First-principles data

delafossite CuGaO2 in R-3m / HSE06 / theoretical largest Eg near the Fermi energy 2.442 eV / theoretical energy separation between the highest filled and lowest empty states 2.442 eV [lab value: band gap = 2.55 eV (powder, optical absorption)]
CaPt2AlGe in P4/nmm, neutral missing Al atom, 30-atom simulation cell / N12 / density of states within about 0.4 eV of the Fermi energy 0.519 states/eV per atom
Pb2ZrTiO6 in Cm / HSE06 / theoretical largest Eg near the Fermi energy 3.894 eV / theoretical energy separation between the highest filled and lowest empty states 3.894 eV
SrCuAs in P63/mmc / WC / density of states within about 0.2 eV of the Fermi energy 0.084 states/eV per atom
BaAg2BiP in P4/nmm, Mg atom occupying an Ag lattice site (4-fold site), sublattice concentration 1/16 / r2SCAN / density of states within about 0.4 eV of the Fermi energy 0.204 states/eV per atom
Ge7Si in Pm, neutral Ge interstitial, 64-atom simulation cell / B3PW91 (remark: doubtful) / theoretical largest Eg near the Fermi energy 0.391 eV / cell spin magnetic moment 0.000 μ_B / maximum spin magnetic moment on a single atom 0.002 μ_B
ScSbSe3 in P21/m, freestanding sheet, 1L / vdW-DF-C09 / ionization potential (IP) 5.45 eV
PdNi4Cu4(001) in I4/mmm, 3.5 Å slab / r2SCAN / maximum spin magnetic moment on a single atom 0.762 μ_B
TiMo2Ge6 in C222, neutral Mo vacancy, 36-atom cell, from the pure elements / MACE-MPA-0 (machine-learned potential) / energy of formation 1.53 eV
MnNb2S6 in C2/m, freestanding sheet, 2L / r2SCAN+rVV10 (remark: not the ground state) / theoretical Eg 0.00 eV
Ti3SiO8 in Pm, neutral missing O atom (site 5 of 8), 24-atom simulation cell / LDA+U / theoretical largest Eg near the Fermi energy 2.087 eV / theoretical energy separation between the highest filled and lowest empty states 0.885 eV
Mg2ZrO4(010) in C2/m, 5.0 Å slab / HISS+SOC / electron affinity 2.39 eV
Mg6PtGa2 in P-62m / r2SCAN / density of states within about 0.4 eV of the Fermi energy 0.333 states/eV per atom
Ag2Cu2TeO6 in C2/m, (010) surface, 4.4 Å film / r2SCAN (remark: not the ground state) / avg. NN distance rNN 2.011 Å / vertical distance between the film's topmost and bottommost nuclei 2.762 Å / minimum interatomic distance 1.899 Å
Sn8Ge7Si in P1, Al atom occupying a Sn lattice site (site 3 of 8), sublattice concentration 1/16 / HSE06 (remark: doubtful: it includes the strain energy of another functional's geometry) / energy of substitution 0.02 eV
Cd3O2S in Cc / HSEsol / theoretical Eg^dir 1.036 eV
Zr6NO2 in Pnnm, (001) surface, 14.6 Å film / PBEsol / density of states within about 0.2 eV of the Fermi energy 0.651 states/eV per atom
NbMn2S6, freestanding sheet / HSE06 (remark: doubtful) / work function 5.69 eV
In6Te3SeS4 in P1 / r2SCAN / E_f -0.55 eV per atom
KRuPb2O6 in P21/c, (010) surface, 9.4 Å film / r2SCAN / theoretical Eg 0.00 eV
MgSc2Ni(110) in P4/mmm, 9.0 Å slab / LDA (remark: doubtful: it includes the strain energy of another functional's geometry) / γ_surf 1.28 J/m^2
Zr3TaS8 in R-3m / r2SCAN+D3(BJ)-ATM / cell volume per atom 22.3 A^3/atom
K2MgGeS4(100) in I-42m, 3.8 Å slab / HSE06 / ionization potential (IP) 6.55 eV
CuGaSi2O6 in R3, neutral Cu-on-Ga antisite, 40-atom cell, from the pure elements / PBEsol+D3(BJ) (remark: doubtful: it includes the strain energy of another functional's geometry) / energy of formation 2.04 eV